Calculated properties

At the MACE-MPA-0 (machine-learned potential) level, Ti2CSn MAX phase shows a cell volume per atom of 15.0 Å3/atom.

According to PBEsol, Mg2OsH6 in Fm-3m ((111) plane strained biaxially by +3%) has an E_strain of 7.178 meV/atom and an average of the two in-plane principal stresses (tension taken as positive) of 4.742 GPa.

At the PBEsol level, ZrTa4C5 in C2/m (+2.4% biaxial strain in the (001) plane, other dimensions held) shows a computed band gap of 0.00 eV.

At the PET-OMat-S (machine-learned potential) level, Nb3W2Mo in P3m1 shows a cell volume per atom of 17.0 Å3/atom.

According to PBE, SnSi2 in Imma (strained +3% in shear between [100] and [001]) has a N(E) within ~0.2 eV of EF of 0.137 states/eV per atom, an E_strain of 3.465 meV/atom and a τ of 1.467 GPa.

According to GFN1-xTB (tight binding), Zr2SnPtS8 in C2/m has a cell volume per atom of 20.2 Å3/atom.

According to MACE-MPA-0 (machine-learned potential), In3GaAl2N6 in Cm ((100) plane strained biaxially by +2%) has a cell volume per atom of 13.7 Å3/atom.

At the r2SCAN level, RbCdBr3 in P6_3mc shows a cell volume per atom of 33.9 Å3/atom.

At the PBE0@PBE level, a nanosheet of ordered AlTe0.5Se0.5 (ε_biax = +1% in plane) shows a computed band gap of 3.16 eV.

According to LDA, rock salt NaF has an isotropic shear modulus μ (Hill approximation) of 37.08 GPa, an E_VRH of 92.63 GPa, a second-order elastic constant C11 of 135.1 GPa, a second-order elastic constant C12 of 24.76 GPa and a second-order elastic constant C44 of 28.29 GPa. In the lab, NaF (Fm-3m) shows a shear modulus of 30.7 GPa, a Young's modulus of 77 GPa (cubic, 293 K, polycrystal average from single-crystal data), a C11 of 97 GPa (cubic, single crystal, 298 K), a C12 of 24.4 GPa (rock-salt) and a C44 of 28 GPa (300 K).

According to HSE06@PBE, TeSMo2O12 in I4mm has a computed smallest direct gap of 2.817 eV.

At the revTPSS level, Ge3Si11 in R3m (-0.5% [0001] uniaxial strain) (remark: doubtful: the gap is so narrow that the bands may be inverted) shows an electron effective mass m* of 0.27 m0.

According to PBEsol, KLaHf2O6 in Amm2 has a cell length a of 8.221 Å, a b of 5.746 Å, a unit-cell edge length c of 5.772 Å, a crystal density of 7.686 g/cm3, an average nearest-neighbour interatomic distance of 2.177 Å and a shortest bond length from O to its first coordination sphere of 2.032 Å.

At the PBE level, MgSc2SnO6 in Imm2 (remark: doubtful: it includes the strain energy of another functional's geometry) shows an E_f of -2.58 eV/atom.

According to PBEsol, ordered In0.5Sc0.5N in P-4m2 ((001) plane strained biaxially by +1%) has a softest optical mode frequency at q = 0 (negative if unstable) of 164.6 cm^-1 and a mean electronic dielectric constant ε∞ of 6.924.

According to PBE, GaAlAsSb in P3m1 has an elastic Debye temperature θD of 297.7 K.

According to r2SCAN, AgTl in P4/mmm (remark: doubtful: it relaxed to a cell whose proportions differ from the given one's by over 8%) has a bulk elastic modulus of 48 GPa.

At the PET-OMat-S (machine-learned potential) level, ZrPtNi2Si4 in Pm shows a cell volume per atom of 14.8 Å3/atom.

According to PET-MAD-S 1.6 (machine-learned potential), ordered Ga0.5Al0.5As in P3m1 has an isotropic shear modulus μ (Hill approximation) of 40.07 GPa, an E_VRH of 100.3 GPa, a second-order elastic constant C11 of 126.7 GPa, a second-order elastic constant C12 of 44.73 GPa, a second-order elastic constant C13 of 29.13 GPa and a second-order elastic constant C33 of 146.7 GPa.

At the PBEsol level, ordered W0.5Mo0.5Se2 in P-3m1 ((0001) plane strained biaxially by +3%) shows a computed smallest direct gap of 0.991 eV. Experimentally, unstrained W0.5Mo0.5Se2 (alloy, P63/mmc) has a smallest direct gap of 1.6 eV (80 K, reflectance).

According to HSEsol, SnSi5Ge6 in P-4m2 has a computed band gap of 0.79 eV.

According to WC, ordered GeS0.5Se0.5 in P2_1/m (remark: doubtful: it includes the strain energy of another functional's geometry) has an energy per atom referenced to the Pmn21 atomic arrangement of -0.525 meV/atom.

According to PET-OMAD-S (machine-learned potential), rubidium-intercalated graphite (RbC8) (-0.75% [010] uniaxial strain) has a cell volume per atom of 13.1 Å3/atom.

According to PBEsol, GeBiSbS4 in I-4m2 has a cell volume per atom of 23.1 Å3/atom.